Simulation summary

cubic potassium aluminate / DFT-PBE / average volume per atom: 16.5 Å³/atom; vs experimental value: KAlO2 (Pbca): volume 14.35 Å³/atom (300 K, diffraction)
HfSi (hafnium monosilicide) (Cmmm) / DFT-PBEsol (remark: without LO-TO splitting) / ω_max(Γ): 318 cm-1
BaPbZr2O6 (Amm2), ε_biax = -1% in the (100) plane / PET-OMAD-S+D3(BJ) (machine-learned potential) / E(ε) − E(0): 2.980 meV per atom / mean biaxial stress (tension positive): -3.417 GPa
RbLiS (P63/mmc), lattice fixed to that of KLiS / PET-OMAD-S+D3(BJ) (machine-learned potential) / bulk elastic modulus: 47 GPa
Cr3Fe3Ga2C2 (P-4m2) / MACE-MPA-0 (machine-learned potential) / lowest Γ-point phonon frequency excluding acoustic modes (imaginary reported as negative): 88.38 cm-1
GaSc2N3 (P-3m1) / DFT-PBE / average volume per atom: 10.9 Å³/atom
BaPb2As2O8 (P1), ε_biax = -1% in the (010) plane / GLLB-SC / orientationally averaged effective hole mass (harmonic average): 1.833 m₀
KCuVN2 (P-4m2), ε_biax = -0.5% in the (001) plane / DFT-r2SCAN / DOS within ~0.2 eV of E_F: 0.248 states/eV per atom